DFT results

GaAl<sub>5</sub>P<sub>6</sub> (P-4m2) (pressurized to 3 GPa) was studied in DFT-LDA, where its calculated minimum direct energy gap equals 1.371 eV.

Within r2SCAN meta-GGA, ScZnPO (P4/nmm) (lattice fixed to that of YZnPO) is found to have a calculated minimum direct energy gap of 1.060 eV.

Cd4Zn3S6Se (R3m) (at 4 GPa) was studied in r2SCAN meta-GGA, where its calculated minimum direct energy gap equals 1.316 eV.

Within HSE06 hybrid DFT, Na<sub>2</sub>AcLuTe<sub>4</sub> (P2/m) is found to have a calculated minimum direct energy gap of 2.139 eV.

kesterite-type Ag2ZnGeS4 (keeping the Ag2ZnSiS4 lattice) was studied in DD-r2SCANH, where its calculated minimum direct energy gap equals 2.547 eV. Measurements on unstrained Ag2ZnGeS4 (tetragonal, I-42m) find a band gap of 2.5 eV.

Sr<sub>3</sub>PbS<sub>4</sub> (Pmmm) was studied in HSE06 hybrid DFT, where its calculated minimum direct energy gap equals 2.974 eV.

ordered Zr<sub>0.5</sub>Ti<sub>0.5</sub>S<sub>2</sub> (P-3m1) ((0001) biaxial strain, ε = -1.5%) was studied in MGGAC, where its calculated minimum direct energy gap equals 0.978 eV.

Within LC-ωPBE, Ga<sub>4</sub>GeSb<sub>2</sub>Te (I-42m) is found to have a calculated minimum direct energy gap of 4.875 eV.

B<sub>3</sub>P<sub>2</sub>Sb (Imm2) (pressurized to 4 GPa) was studied in r2SCAN meta-GGA, where its calculated minimum direct energy gap equals 0.933 eV.

Within HSE06 hybrid DFT, HInS<sub>2</sub> (R3m) is found to have a calculated minimum direct energy gap of 3.207 eV.

BeO (P63/m) (at 1.5 GPa) was studied in GGA-PBEsol, where its calculated minimum direct energy gap equals 6.482 eV. In the lab, BeO (wurtzite, P63mc) at ambient pressure shows a band gap of 10.63 eV (77 K, direct).

Within GGA-PBEsol, YScIn<sub>2</sub>N<sub>4</sub> (P2/m) (+2.4% biaxial strain parallel to (001), zero out-of-plane strain) is found to have a calculated minimum direct energy gap of 1.761 eV.

Within PBEsol+D3(BJ), InAl5P4As2 (P3m1) is found to have a calculated minimum direct energy gap of 1.264 eV.

Within DD-r2SCANH, KZrF<sub>5</sub> (Immm) (-1.5% biaxial strain parallel to (001), zero out-of-plane strain) is found to have a calculated minimum direct energy gap of 12.78 eV.

AlCs2Cl5 (I4mm) was studied in r2SCAN meta-GGA, where its calculated minimum direct energy gap equals 4.944 eV.

Within HSEsol, Al<sub>3</sub>P<sub>2</sub>Sb (I-4m2) ((001) biaxial strain, ε = -2%) is found to have a calculated minimum direct energy gap of 1.769 eV.

Within GGA-PBEsol, InGa<sub>2</sub>P<sub>2</sub>Sb (Cm) is found to have a calculated minimum direct energy gap of 0.389 eV.

Within DFT-LDA, hafnium(IV) silicate (P-42<sub>1</sub>m) is found to have a calculated minimum direct energy gap of 2.949 eV.

Al<sub>2</sub>GeSe (I-42d) was studied in HSE06 hybrid DFT, where its calculated minimum direct energy gap equals 2.028 eV.

KMgCuSe2 (P2/c) was studied in r2SCAN meta-GGA, where its calculated minimum direct energy gap equals 2.652 eV.

Within DSH, ordered K<sub>0.5</sub>Na<sub>1.5</sub>O (P-4m2) is found to have a calculated minimum direct energy gap of 5.025 eV.

Within HSEsol, ordered In<sub>0.25</sub>Ga<sub>0.75</sub>N (Pmm2) (pressurized to 16 GPa) is found to have a calculated minimum direct energy gap of 2.416 eV. Experimentally, In0.25Ga0.75N (alloy, P63mc) has a band gap of 2.55 eV (film, 105 nm, 295 K, optical transmission).

RbKTl<sub>2</sub>BrCl<sub>3</sub> (Pm) was studied in HSE06 hybrid DFT, where its calculated minimum direct energy gap equals 4.481 eV.

Within GGA-PBEsol, Rb<sub>3</sub>Ag<sub>2</sub>AuCl<sub>6</sub> (C2/m) is found to have a calculated minimum direct energy gap of 3.575 eV.